Computed values

Calculations on a (010)-oriented surface of Mg4SeTe3 (Cm) (6.8 Å slab) with PET-OMat-S (machine-learned potential) yield a γ_surf of 0.31 J m-2.
With DFT-LDA, we obtain for CuMnSb (I-4m2) an electronic density of states near the Fermi level (within about 0.4 eV) of 0.481 states/eV per atom and a largest single-site spin moment (m_max) of 3.978 Bohr magnetons. When CuMnSb (F-43m) is measured, the ordered moment is 3.8 μB (single crystal, for Mn, single-crystal neutron diffraction at low temperature).
Calculations on Li on the Be site (Li_Be) in BeGeP2 (I-42d) (site fraction 1/8) with GGA-PBEsol yield a ΔE_sub of 1.22 eV.
Calculations on a (100)-oriented surface of AsIn5P4 (Imm2) (8.5 Å slab) with GGA-PBE yield a calculated E_gap of 1.12 eV.
With vdW-DF-cx, we obtain for C2K2Pd (P-3m1) a calculated largest eigenvalue gap in the neighborhood of the Fermi level of 1.521 eV and a calculated gap between the highest occupied and lowest unoccupied levels of 1.521 eV. As measured, it has an optical gap of 2.55 eV (at the absorption edge's inflection point, at an unstated temperature, by diffuse reflectance, on a powder).
With DFT-LDA, we obtain for AlGaIn2O6 (Cm) a mixing enthalpy with respect to C2/m InGaO3 and C2/m InAlO3 of 4.950 meV per atom.
Calculations on neutral antisite Al on the In sublattice (Al_In) in Al2GaInO6 (R3) (relative to the pure elements, supercell of 40 atoms) with GGA-PBEsol yield a defect formation energy of -3.40 eV.
With rSCAN, we obtain for PbSi5Ge4C2 (Cm) an electronic density of states near the Fermi level (within about 0.4 eV) of 0.089 states/eV per atom.